Simulation summary

tetragonal zirconium(IV) oxide, biaxial ε_∥ = -3.6%, (001) plane; rigid-ion Morse (force field) (remark: doubtful); average volume per atom: 10.4 Å3/atom [experiment: unstrained ZrO2 (P42/nmc): volume 11.16 Å³/atom (diffraction)]
Ag3In3Bi2 (Pm), biaxial ε_∥ = +2%, (001) plane; r2SCAN meta-GGA; average volume per atom: 24.7 Å3/atom
BaSrTa2O6 (Amm2); PET-MAD-S 1.6 (machine-learned potential); average volume per atom: 13.3 Å3/atom
YSc2InN4 (R-3m), [0001] axis strained uniaxially by -1.2%; r2SCAN meta-GGA; m_e*: 0.42 mₑ
Ba2TiTaO6 (P4/mmm); DFT (PBE); mean density of states in a window of roughly ±0.2 eV centred on E_F: 0.244 states/eV per atom; spin polarization ratio near the Fermi energy: 5.05 %; G_VRH: 101.9 GPa; Young's modulus (Voigt–Reuss–Hill average): 253.3 GPa; c11: 320.3 GPa; c12: 95.79 GPa
ZrW2Mo (P2/m); SCAN; mean density of states in a window of roughly ±0.2 eV centred on E_F: 0.771 states/eV per atom; mean Fermi speed: 4.970 10⁵ m/s
SnReSe4 (P-3m1), under 1.5 GPa; rev-vdW-DF2; computed E_gap: 0.00 eV
cubic double perovskite barium zinc tungstate; DFT (PBEsol); cell parameter a: 8.089 Å; density ρ: 7.778 g cm⁻³; mean nearest-neighbour distance: 2.135 Å; shortest O–neighbor distance in the first coordination shell: 1.930 Å; longest O bond length in the first coordination shell: 2.114 Å [experiment: a = 8.118 Å (diffraction)]